1. CaIr2B2 [Fddd]: r2SCAN atomic volume 14.7 Å^3/atom [experiment: volume 14.59 Å³/atom (diffraction)]
2. HfTi2Ge [P42/n, no. 86], non-spin-polarized: r²SCAN+rVV10 atomic volume 17.8 Å^3/atom
3. LiCuAl2Te4 [I-42m]: optB86b-vdW atomic volume 28.4 Å^3/atom
4. Y6CoBi2 [P-62m]: r2SCAN atomic volume 28.1 Å^3/atom